DFT results

When SrO (Fm-3m) at ambient pressure is measured, the volume is 17.19 Å³/atom (298 K, diffraction). According to rigid-ion Morse (force field), NaCl-type strontium oxide (at 8 GPa) has a volume of 15.6 Å³/atom.